Relaxed structures from a DFT study of Ti on Ge's site in GeSe (Pnma)

They can include metastable forms and reference structures, such as a clean host or a free molecule. Learned potentials proposed many of the starting structures, and made any amorphous part.

A periodic cell (Ge23Se24Ti, charge +1, net moment 1 μB), relaxed in r2SCAN+rVV10 with forces of up to 0.16 eV/Å left:
48
Lattice="0 -3.7969 -9.0978 0 -11.3908 0 -10.9665 0 -4.5489" pbc="T T T"
Ti -10.1 -14.163 -13.082
Se -9.416 -12.229 -11.546
Se -9.278 -8.492 -11.453
Se -9.45 -4.734 -11.483
Ge -6.965 -12.286 -10.865
Ge -6.815 -8.47 -10.817
Ge -6.964 -4.644 -10.825
Ge -1.352 -8.604 -9.474
Se -7.202 -10.39 -9.163
Se -7.299 -2.754 -9.163
Se -7.129 -6.568 -9.117
Se -3.761 -12.447 -8.998
Se -3.846 -8.61 -9.013
Se -3.714 -4.796 -9.042
Ge -9.661 -10.381 -8.563
Ge -9.606 -6.591 -8.563
Ge -9.759 -2.798 -8.49
Ge -4.132 -10.527 -7.318
Ge -4.105 -6.698 -7.341
Ge -3.981 -2.954 -7.321
Se -9.281 -4.711 -6.876
Se -9.349 -12.251 -6.841
Se -1.63 -10.462 -6.805
Se -9.359 -8.519 -6.822
Se -1.615 -6.716 -6.805
Se -1.424 -2.876 -6.827
Ge -6.792 -4.639 -6.285
Ge -6.881 -12.222 -6.194
Ge -6.875 -8.532 -6.189
Ge -1.02 -4.842 -5.172
Ge -1.143 -12.322 -5.147
Ge -1.319 -8.584 -5.087
Se -3.67 -12.465 -4.596
Se -3.819 -8.586 -4.559
Se -7.102 -6.555 -4.597
Se -7.159 -2.776 -4.573
Se -7.517 -10.4 -4.549
Se -3.556 -4.811 -4.458
Ge -9.59 -6.517 -4.102
Ge -9.645 -2.85 -4.043
Ge -4.191 -10.558 -2.957
Ge -4.029 -2.914 -2.853
Ge -4.109 -6.702 -2.84
Se -1.739 -10.495 -2.313
Se -1.64 -6.728 -2.094
Se -1.57 -2.872 -2.107
Ge -1.359 -8.696 -0.583
Ge -1.304 -0.899 -0.585
